First-principles data

[HSE06@PBE] Ba2CaWO6 (I4/m): theoretical minimum vertical band gap = 4.779 eV; vs measured: band gap = 3.6 eV (powder, diffuse reflectance)
[HSE06@PBE] LiSi2N3 (Cmc21, no. 36), +2.25% [100]/[001] shear strain: theoretical minimum vertical band gap = 7.105 eV